We ran vdW-DF2 on cadmium zinc selenide (CdZn$_5$Se$_6$) in R3m, rhombohedral and found that its calculated lowest direct band-gap energy E$_{dir}$ is 0.253 eV. In the lab, CdZn5Se6 (alloy, F-43m) shows a band gap of 2.43 eV (295 K, free-exciton photoluminescence).
We ran r2SCAN on Cs4Cu3Ag in Pmm2 (+2% biaxial strain in the (001) plane) and found that its lowest optical phonon frequency at Γ (imaginary shown as negative) is 13.25 cm^-1.
When MgHgSi2As3P in P1 is calculated with PET-OMAD-S+D3(BJ) (machine-learned potential), the cell volume per atom is 22.1 A^3/atom.
When magnesium cadmium zinc oxide (Mg$_2$CdZnO$_4$) in P$\bar{4}$2m, tetragonal is calculated with PBEsol (remark: without LO-TO splitting), the ω$_{max}$(Γ) is 519 cm^-1.
We ran PET-MAD-S 1.6 (machine-learned potential) on BaYPt2 in Amm2 and found that its arithmetic mean of the Voigt and Reuss shear moduli is 19.83 GPa, its VRH-averaged elastic modulus E is 50.67 GPa, its isotropic Poisson ratio (VRH) is 0.277, its speed of sound (longitudinal, polycrystalline) is 2.579 km s⁻¹, its shear sound speed (polycrystalline) is 1.432 km s⁻¹ and its elastic-constant Debye temperature T$_D$ is 159.3 K.
We ran mBEEF on the Rh-Zn compound Rh$_5$Zn in P4/mmm, tetragonal ((001)-plane biaxial strain: +1.6%) and found that its calculated band-gap energy is 0.00 eV.
We ran r2SCAN on C40 CrSi2 in P6222 (+4.5% uniaxial strain along [11-20]) and found that its calculated band-gap energy is 0.51 eV. Measurements on unstrained CrSi2 (C40, P6222) find a band gap of 0.35 eV (thermal gap, resistivity and Hall effect).
We ran LDA on beta-W-type Nb$_3$In (6 GPa) and found that its cell volume per atom is 17.5 A^3/atom. As measured, Nb3In (Pm-3n) at ambient pressure has a volume of 18.64 Å³/atom (diffraction).
When silver aluminum silicide (AgAl$_4$Si) in R$\bar{3}$m, rhombohedral is calculated with r2SCAN, the phonon-induced electrical resistivity parallel to the basal plane at 300 K is 13.64 uOhm cm, the ρ$_{ph}$(300 K) along c is 43.67 uOhm cm, the electron-phonon mass enhancement parameter λ is 0.581 and the electronic MFP λ$_e$ (T = 300 K) is 8.656 nm.
We ran PBEsol on cesium bromide in P6$_3$/mmc, hexagonal (initial structure: wurtzite) and found that its cell volume per atom is 57.7 A^3/atom.
We ran v2-sregTM on KRb2Nb3O9 in P3m1 (remark: doubtful) and found that its direction-averaged hole mass m$_h$ (harmonic mean) is 1.741 m_e.
We ran HSE06 on Sr$_2$YScPt$_4$Zn$_2$ in C222, orthorhombic and found that its N(E) within ~0.4 eV of E$_F$ is 0.435 states/eV per atom, its arithmetic mean of the Voigt and Reuss shear moduli is 27.09 GPa, its VRH-averaged elastic modulus E is 73.24 GPa, its maximum zone-centre vibrational frequency of the computational cell is 233.4 cm^-1, its mixing energy relative to SrScPt$_2$Zn and SrYPt$_2$Zn in the I$\bar{4}$m2 structure is 2.741 meV per atom and its isotropic Poisson ratio (VRH) is 0.352.
When Sc$_2$FeCuCo$_4$C$_2$ in I4/mmm, tetragonal is calculated with SevenNet-l3i5 (machine-learned potential), the cell volume per atom is 11.3 A^3/atom.
We ran PBEsol on BaAg$_2$HfSeS$_3$ in P1, triclinic and found that its mean nearest-neighbour (NN) distance of sulfur for a coordination number of 2 is 2.409 Å.
When the Ti-Pt-Au compound Ti$_2$PtAu in P4/mmm, tetragonal is calculated with MACE-MPA-0 (machine-learned potential), the C$_{44}$ is 80.53 GPa, the isotropic Poisson ratio (VRH) is 0.373, the speed of sound (longitudinal, polycrystalline) is 4.264 km s⁻¹, the shear sound speed (polycrystalline) is 1.917 km s⁻¹ and the elastic-constant Debye temperature T$_D$ is 254.2 K.
When potassium cadmium indium telluride (KCd$_2$InTe$_4$) in I$\bar{4}$2m, tetragonal is calculated with HSE06, the maximum zone-centre vibrational frequency of the computational cell is 172.2 cm^-1.